{"compound": "tetragonal NiPt2Ru", "space_group": "No. 123", "method": "PET-OMAD-S (machine-learned potential)", "remark": "without LO-TO splitting", "ω_max(Γ) [cm^-1]": 223}
{"compound": "rhombohedral PbBeAs2", "space_group": "No. 160", "system": "-1.2% [11-20] uniaxial strain", "method": "GGA-PBE", "calculated band gap [eV]": 0.00}
{"compound": "orthorhombic Cu2SeSO8", "space_group": "No. 38", "system": "-2% (001) biaxial strain", "method": "PET-OMat-S+D3(BJ) (machine-learned potential)", "cell volume per atom [Å³/atom]": 11.4}
{"compound": "rhombohedral AlIn2LuO6", "space_group": "No. 146", "method": "GGA-PBEsol", "lowest optical phonon frequency at Γ (imaginary shown as negative) [cm^-1]": 130.5}
{"compound": "hexagonal MoSeTe", "space_group": "No. 186", "system": "under 8 GPa pressure", "method": "HSE06@PBE", "calculated band gap [eV]": 0.67}
{"compound": "cubic indium(III) phosphide", "space_group": "No. 216", "system": "+1.5% [110] uniaxial strain", "method": "r2SCAN meta-GGA", "cell volume per atom [Å³/atom]": 25.9, "measured": "unstrained InP (F-43m): volume = 25.03 Å³/atom (diffraction)"}
{"compound": "rhombohedral Cu3NaO2", "space_group": "No. 166", "method": "GGA-PBE", "cell volume per atom [Å³/atom]": 15.3}
{"compound": "trigonal Al3YLa2O9", "space_group": "No. 164", "system": "uniaxial strain ∥ [11-20]: +1.6%, transverse dimensions constant", "method": "r2SCAN+D3(BJ)-ATM", "calculated lowest direct band-gap energy E_dir [eV]": 3.912}
{"compound": "Mn2HfTiO6", "space_group": "R3", "method": "r2SCAN meta-GGA", "remark": "doubtful", "direction-averaged hole mass m_h (harmonic mean) [m0]": 5.834}
{"compound": "Al", "space_group": "Im-3m", "method": "GGA-PBE", "cell volume per atom [Å³/atom]": 16.9, "measured": "Al (Fm-3m): volume = 16.60 Å³/atom (diffraction)"}
{"compound": "monoclinic VNb2TaO10", "space_group": "No. 6", "method": "MS2", "remark": "doubtful: it includes the strain energy of another functional's geometry", "ΔE_f [eV atom⁻¹]": -2.67}
{"compound": "rhombohedral ZnBeS2", "space_group": "No. 160", "system": "+3% (0001) biaxial strain", "method": "r2SCAN meta-GGA", "calculated band gap [eV]": 3.55}
{"compound": "monoclinic Ga3In2N5", "space_group": "No. 5", "method": "GGA-PBEsol", "shortest bond length from Ga to its first coordination sphere [Å]": 1.949, "longest Ga bond length in the first coordination shell [Å]": 1.971}
{"compound": "Si3Se2O4", "space_group": "C2", "method": "WC", "cell volume per atom [Å³/atom]": 17.6}
{"compound": "orthorhombic TaYLa2O7", "space_group": "No. 65", "method": "GGA-PBE", "remark": "doubtful: it includes the strain energy of another functional's geometry", "ΔE_f [eV atom⁻¹]": -3.30}
{"compound": "monoclinic MoHfZrSi6", "space_group": "No. 3", "method": "TPSS", "DOS near E_F (about ±0.2 eV) [states/eV per atom]": 0.246}